r2SCAN meta-GGA run on Sc3Zr2N5 [C2/m], spin-orbit: if heavy finished: r2SCAN square-wire resistivity ρ (w = 8 nm, T = 300 K, any SOC correction included) = 27.2 uOhm cm
r2SCAN meta-GGA run on Bi2PoO2 [I4/mmm] finished: bulk modulus = 75 GPa
r2SCAN+rVV10 run on MgZnTe2 [R3m] finished: formation energy from the elements = -0.76 eV/atom
HSE06 hybrid DFT run on Li2LaGaSe4 [I-42m] finished: calculated lowest direct bandgap = 2.46 eV, volumetric mass density = 4.89 g/cc, decomposition energy ΔEd (compound minus competing phases) = 35 meV atom⁻¹
r2SCAN meta-GGA run on Zn6Pd3O6(BO3)2 [Cmmm], (110) surface finished: surface energy σ = 0.66 J m⁻²
r2SCAN+rVV10 run on PbTi2O6 [C2/m] finished: modulus of rigidity (G) = 67 GPa, Young's modulus = 176 GPa
r2SCAN+rVV10 run on Ge4Te3Se [Pm] finished: formation energy from the elements = -0.05 eV/atom
r2SCAN meta-GGA run on BP (boron phosphide) [P63mc], temperature: 300 finished: c-axis κ_lat at 300 K from first-principles Boltzmann transport (r²SCAN) = 253.51 W/(m·K); vs experimental value: BP (F-43m): thermal conductivity = 350 W/(m K) (300 K)
r2SCAN meta-GGA run on Cs2SnGe [I-4c2], temperature: 300 finished: lattice contribution to the thermal conductivity at 300 K, maximized over direction (Boltzmann equation, r2SCAN functional) = 0.21 W/(m·K), isotopically pure average lattice thermal conductivity at 300 K (r2SCAN, BTE) = 0.19 W/(m·K), four-phonon scattering rate of heat-carrying phonons normalized to their total rate at 300 K (Boltzmann equation, r2SCAN functional) = 15.0 %, phonon mean-free-path at a normalised accumulated thermal conductivity of 0.5 at 300 K (Peierls–Boltzmann equation, r²SCAN) = 10.4 nm, κ_lat along the a axis at 300 K from the phonon Boltzmann equation in r2SCAN = 0.21 W/(m·K), lattice thermal conductivity along the b axis at 300 K (BTE, r2SCAN) = 0.21 W/(m·K)
r2SCAN with spin-orbit coupling run on SrCa2Hf2O7 [Cmc21] finished: r²SCAN spin-splitting energy ΔE at the VBM = 10 meV, conduction-band-edge spin splitting calculated with r²SCAN = 65 meV, CBM Rashba splitting parameter calculated with r²SCAN = 0.42 eV Å, r²SCAN single-axis weight of the spin polarisation at the bottom of the conduction band = 100 %, overall uniaxial spin fraction at the conduction band minimum in r²SCAN = 100 %
r2SCAN+rVV10 run on Ti3AsSe2 [P-6m2] (remark: the magnetic order is undecided) finished: site magnetic moment (max.) = 0.16 Bohr magnetons, magnetic polarization J = 0.06 T, abs((N_↑ − N_↓)/(N_↑ + N_↓)) at EF = 58 %, energetic preference for ferromagnetism over the lowest-lying alternative ordering = 3 meV per magnetic atom
r2SCAN meta-GGA run on Ba3SrSc2Ta2O12 [P42/mcm] finished: modulus of rigidity (G) = 102 GPa, Young's modulus = 254 GPa
r2SCAN meta-GGA run on Mg3MoO6 [R-3] finished: modulus of rigidity (G) = 72 GPa, Young's modulus = 185 GPa
G0W0@r2SCAN run on BaTeF6 [R-3], gap: G0W0 finished: calculated G0W0 direct quasiparticle gap = 6.65 eV
r2SCAN meta-GGA run on Zr8C3O2 [C2/m] finished: r2SCAN electron-phonon resistivity at 300 K in the lowest-resistivity direction = 62.90 uOhm cm
r2SCAN meta-GGA run on Cs9Pt3In5 [P-6m2] finished: average volume per atom = 72.8 Å³ per atom
Boltzmann equation in r2SCAN run on V5Se2S6 [C2/m] finished: off-diagonal share of the lattice thermal conductivity at 300 K from r2SCAN Boltzmann transport = 2.00 %, mean phonon Γ/ω at 300 K (r2SCAN BTE) = 0.90 %
perturbation theory (r2SCAN) run on GaAlSb2 [P-4m2], temperature: 300, bands: hse06, carriers: electrons, doping: 19 finished: ε∞ used in AMSET = 12.3
DFT (PBEsol) run on Ir2Sb3 [P63/mmc], (0001) surface plane finished: surface energy σ = 0.63 J m⁻²
Boltzmann equation in PET-MAD, on a structure that the potential relaxed and DFT didn't run on LaZr6Ni7In3Bi4 [R3], temperature: 300 finished: average phonon thermal conductivity at 300 K from Boltzmann transport with an ML potential = 4.44 W/(m·K), lattice thermal conductivity (LTC) along the highest-LTC direction, MLFF-based BTE, 300 K = 4.59 W/(m·K), smallest principal value of the MLIP-based BTE lattice thermal conductivity tensor at 300 K = 4.37 W/(m·K), MLIP-based Boltzmann-transport lattice thermal conductivity anisotropy (highest/lowest direction) at 300 K = 1.05, average isotopically pure lattice thermal conductivity at 300 K (BTE, machine-learning potential) = 4.46 W/(m·K), mean relative phonon linewidth at 300 K (BTE, machine-learning potential) = 0.91 %
r2SCAN, an upper bound run on Tl2In4GeSe8 [P21] finished: potential well depth ΔE of the polar state = 4.5 meV atom⁻¹, energy barrier for polarization reversal = 4.5 meV atom⁻¹
r2SCAN meta-GGA run on Au2Si [Fm-3m] finished: net magnetic moment μ = 0.00 μ_B/atom
r2SCAN+rVV10 run on Ca3SnI2 [P-3m1], (0001) surface plane finished: surface energy σ = 0.13 J m⁻²
r2SCAN meta-GGA run on Pb2Pt3O8 [R-3m] finished: average volume per atom = 14.8 Å³ per atom
r2SCAN+rVV10 run on Cu2Mg2Hg3CdGa2Te10 [C2], (010) surface plane finished: surface energy σ = 0.27 J m⁻²
r2SCAN, intrinsic part, bands filled at 300 K run on Pd5TlGe [P4/mmm] finished: spin Hall conductivity (r2SCAN) = 210 ħ/e S/cm, σSH (r2SCAN, spin ∥ spin current) = 101 ħ/e S/cm
an independent-particle absorption spectrum (r2SCAN, shifted to G0W0's gap) run on TaSiO4 [C2/m] finished: calculated offset of the absorption edge above Eg = 0.52 eV, Δn(589 nm) = 1.131, 589 nm refractive index = 2.51
r2SCAN+rVV10 run on SiSeS [Pmmn] finished: bulk modulus = 35 GPa
r2SCAN meta-GGA run on BaIr2Be2 [Fddd], (101) surface finished: vacuum work function = 3.10 eV
r2SCAN+rVV10 run on Ti3Te [Pm-3n] finished: formation energy from the elements = -0.39 eV/atom
r2SCAN meta-GGA run on La2C3 [I-43d] finished: average volume per atom = 17.2 Å³ per atom; vs experimental value: volume = 17.14 Å³/atom (diffraction)
r2SCAN+U+rVV10 run on K3W2Cl9 (potassium enneachloroditungstate(III)) [P63/m] finished: average volume per atom = 26.2 Å³ per atom; vs experimental value: volume = 25.86 Å³/atom (diffraction)